HfTa2CN2 (space group P3m1); AM05; formation enthalpy -1.1 eV/atom
rutile TiO2 (space group P42/mnm), +1% biaxial strain in the (001) plane; revPBE; wavenumber of the lowest-lying optical phonon at the Brillouin zone centre (negative if imaginary) -155.7 cm-1; ε∞ (isotropic average) 7.743; directionally averaged long-wavelength refractive index 2.783 [observed: unstrained TiO2 (rutile, P42/mnm): electronic permittivity = 7 (single crystal, direction not clearly stated), refractive index = 2.76 (powder)]
In3PAs2 (space group Pmm2), (001) in-plane biaxial strain of +1%; r2SCAN; unit-cell parameter a 4.316 Å; lattice constant b 12.95 Å; c 5.965 Å; density ρ 5.232 g cm⁻³; mean nearest-neighbour distance 2.606 Å; shortest P–X distance (X in the first shell) 2.577 Å
ordered GeZr0.5Ti0.5O3 (space group I4mm); mBJ; electron effective mass m* 0.46 m_e
MoSeTe (space group P-6m2); HSE06@PBE; theoretical bandgap energy 1.0 eV
ordered NaTa0.5Nb0.5O3 (space group Fm-3m); MACE-MPA-0 (machine-learned potential); polycrystalline shear modulus in the Voigt-Reuss-Hill approximation 99.45 GPa; Young's modulus (Voigt–Reuss–Hill average) 252.5 GPa; elastic stiffness constant C11 393.8 GPa; elastic stiffness constant C12 76.89 GPa; elastic stiffness constant C44 72.14 GPa; isotropic Poisson ratio (VRH) 0.270
GaAlO3 (space group R-3); PBEsol (remark: without LO-TO splitting); highest-frequency Γ mode without LO–TO splitting 703 cm-1
Cr3Ru3P2 (space group Pm), keeping the Mo3Ru3P2 lattice; PBEsol (remark: doubtful); mean nearest-neighbour distance 2.402 Å; first-shell ⟨d⟩ at the Cr site 2.731 Å
AgGaO2 (silver gallate) (space group I-42d); MACE-MPA-0 (machine-learned potential); bulk modulus 91 GPa [observed: AgGaO2 (delafossite, R-3m): bulk modulus = 172 GPa (powder, high-pressure X-ray diffraction)]
MnAu2 (space group I4/mmm), (001) in-plane biaxial strain of +0.8%; PBEsol; lattice strain Δd/d0 of the (001) planes -1.030 %
WZ aluminium arsenide, applied [0001]–[11-20] shear of +4.5%; GW (G0W0@PBEsol); theoretical bandgap energy 2.2 eV [observed: unstrained AlAs (F-43m): band gap = 2.16 eV]
ordered Hf0.5Ti0.5N (space group Pmmn), (001) in-plane biaxial strain of -3%; PBE; unit-cell parameter a 3.036 Å; lattice constant b 4.287 Å; c 6.371 Å; density ρ 10.19 g cm⁻³; mean nearest-neighbour distance 2.128 Å; shortest N–X distance (X in the first shell) 2.112 Å
IrCo3GeSi3 (space group R3), +2% axial strain in the [11-20] direction; PBEsol; energy relative to the unstrained structure 3.479 meV/atom; uniaxial stress (tension positive) 4.764 GPa
RuCo (space group R-3m), applied [11-20]–[0001] shear of +3.38%; PBEsol (remark: not the ground state); mean nearest-neighbour distance 2.509 Å; shortest Ru–X distance (X in the first shell) 2.509 Å; maximum distance from Ru to its first-shell neighbors 2.581 Å
HgF2 (space group P42/mnm); PBEsol (remark: doubtful); atomic volume 17 Å³ per atom [observed: HgF2 (Fm-3m): volume = 14.17 Å³/atom (diffraction)]
MoReS3Te (space group P3m1); PBE; magnetic moment 0.1 μB/atom
Ti3Si3C5 (space group Cm); r²SCAN+rVV10 (remark: doubtful: it includes the strain energy of another functional's geometry); formation enthalpy -0.1 eV/atom
W3CrN4 (space group C2/m), at 10 GPa; PBEsol; near-Fermi-level density of states (DOS, window half-width ≈ 0.4 eV) 0.487 states/eV per atom; max. atomic spin moment ms 0.855 Bohr magnetons
ordered Sr0.5Ca0.5GaHF4 (space group I4/mmm), (100) in-plane biaxial strain of -2%; PBEsol (remark: doubtful); electron effective mass m* 0.91 m_e
CdSnO2 (space group P2_1/m), at 4 GPa; r2SCAN; atomic volume 16 Å³ per atom
MoRe3 (space group P6_3/mmc); PBE; near-Fermi-level density of states (DOS, window half-width ≈ 0.2 eV) 1.073 states/eV per atom; total-energy difference E − E_Pmm2 -2.42 meV/atom
Nb2CAs MAX phase; PBEsol; near-Fermi-level density of states (DOS, window half-width ≈ 0.2 eV) 0.363 states/eV per atom
Bi2SbSe3 (space group P3m1); PBE+D3(BJ); unit-cell parameter a 4.179 Å; c 22.54 Å; density ρ 7.568 g cm⁻³; mean nearest-neighbour distance 2.909 Å
Mo6PbSe4S4 (space group P-1), (001) in-plane biaxial strain of +0.5%; PBE (remark: doubtful: the average over energy may be far from the value at the Fermi level itself, and can even change the other way); near-Fermi-level density of states (DOS, window half-width ≈ 0.4 eV) 0.458 states/eV per atom